DFT results

Crystal  Space group  Case  Functional  Remark  Net magnetic moment [μB per atom]  experimental value
Fe2PtNi  Pmmm  (110) surface, 6.4 Å film  PBE  -  1.74  -
Ru2BiTiO6  #146  -  WC  -  0.09  -
Co2Fe(11-20)  #187  4.9 Å thick  LDA  -  2.04  -
SnFeMn2  #40  -  LDA  -  1.59  SnFeMn2 (alloy, P63/mmc): saturation moment per atom 1.045 μB (5 K, neutron powder diffraction)
L12 Ni3Mn(111)  -  6.2 Å thick  PBE  -  1.39  -
Mn2CoNi  P4/mmm  (110) surface, 4.0 Å film  PBEsol  -  2.17  -
MnRuLa2Si2  #115  -  PBEsol  -  0.37  -
CrNbS4  Cm  -  PBE  -  0.10  -
VNb3S4Se4  -  freestanding sheet  RPBE  doubtful  0.18  -
ZnMnTe2(10-10)  #164  3.6 Å thick  LDA  -  1.12  -
LiAgReI6  R3  -  LDA  -  0.33  -
CdMnZnTe3  Imm2  (010) surface, 6.6 Å film  LDA  -  0.82  -
CoFeP2S6  #5  freestanding sheet, 1 monolayer  LDA  -  0.52  -
SnGeCr2Te6  -  sheet  HSE06  -  0.60  -
CuNi(11-20)  #187  7.4 Å thick  r2SCAN  -  0.23  -
NdLaO3  #156  -  HSE06  -  0.60  -
NiAs-type chromium antimonide(10-10)  -  6.8 Å thick  PBE  -  1.51  -
awaruite (FeNi3)  -  (111) surface, 8.1 Å thick  PW91  -  1.17  -
NiCoBeGe(110)  #216  3.9 Å thick  PBEsol  -  0.00  -
chromium antimony trisulfide  #156  freestanding sheet, 2-layer  LDA  -  0.60  -
Ni5Pd  -  thin film exposing the (100) face, film thickness ~8 Å, {110}-oriented with respect to the parent cubic axes  PBE  -  0.64  -
chromium silicon telluride  #148  freestanding sheet, 2-layer  rVV10  -  0.60  -
ordered VTa0.5Nb0.5O4  #21  -  r2SCAN  -  0.33  -
fcc nickel(001)  -  3.5 Å thick  PBEsol  -  0.72  -